## Mn3Ga in Fm-3m
PET-OMat-S (machine-learned potential) results
formation energy: -0.07 eV/atom

## SrCa2PbTe4 in P2/m
PET-MAD-S 1.6 (machine-learned potential) results
shear modulus (Hill average): 23.55 GPa
Young's modulus (Hill average): 58.93 GPa
Poisson's ratio (Hill average): 0.251
longitudinal speed of sound in a polycrystal: 3.637 km/s
transverse speed of sound in a polycrystal: 2.096 km/s
elastic Debye temperature: 213.3 K

## LaLuCu2O2S2 in P4mm
r2SCAN+D3(BJ)-ATM results
lowest optical phonon at the zone centre (negative if imaginary): 50.01 cm⁻¹
mean electronic relative permittivity: 6.785
long-wavelength refractive index (mean over directions): 2.605

## InGa4AlSb6 in P3m1
PET-OMAD-S (machine-learned potential) results
remark: without LO-TO splitting
highest zone-center phonon: 316 cm-1

## Pb2SiS4 in P2_1/m
vdW-DF2 results
remark: without LO-TO splitting
highest zone-center phonon: 482 cm-1

## HfZr2S2Se4 in P3m1, (0001) plane strained biaxially by +1.5%, remaining dimensions unchanged
rev-vdW-DF2 results
energy relative to the unstrained cell: 5.003 meV/atom
mean in-plane stress, positive in tension: 2.145 GPa

## VN in P-62m
hybrid DFT (HSE06) results
calculated band gap: 0.00 eV
expt.: VN (NaCl type, Fm-3m): band gap 0 eV (a metal, no gap)

## CdTe, biaxial ε_∥ = +2%, (111) plane
DFT (r2SCAN) results
volume: 36.1 Å³/atom
expt.: unstrained CdTe (F-43m): volume 34.01 Å³/atom (diffraction)

## ordered Cd0.75Hg0.25Se0.5Te0.5 in P3m1
vdW-DF2 results
lowest optical phonon at the zone centre (negative if imaginary): 15.14 cm⁻¹

## CaAu3B in P4mm
hybrid DFT (HSE06) results
volume: 17.9 Å³/atom

## CaNbB4 in P6/mmm
DFT (PBEsol) results
density of states within about 0.2 eV of the Fermi level: 0.320 states/eV per atom
shear modulus (Hill average): 190.3 GPa
Young's modulus (Hill average): 430.7 GPa
elastic constant C11: 511.2 GPa
elastic constant C12: 52.41 GPa
elastic constant C13: 69.51 GPa

## ZnHg4S4Te in I-4
DFT (PBEsol) results
remark: without LO-TO splitting
highest zone-center phonon: 290 cm-1

## ordered KCaP0.5As0.5 in P4mm
PET-OMat-S (machine-learned potential) results
lowest optical phonon at the zone centre (negative if imaginary): 46.81 cm⁻¹

## bcc Ta
HISS+SOC results
density of states within about 0.2 eV of the Fermi level: 1.019 states/eV per atom
mean Fermi velocity: 6.932 10⁵ m/s

## WMo2Ru2 in Fmm2
r2SCAN+rVV10 results
volume: 15.0 Å³/atom

## CaAu2P in Cm
DFT (PBEsol) results
volume: 21.2 Å³/atom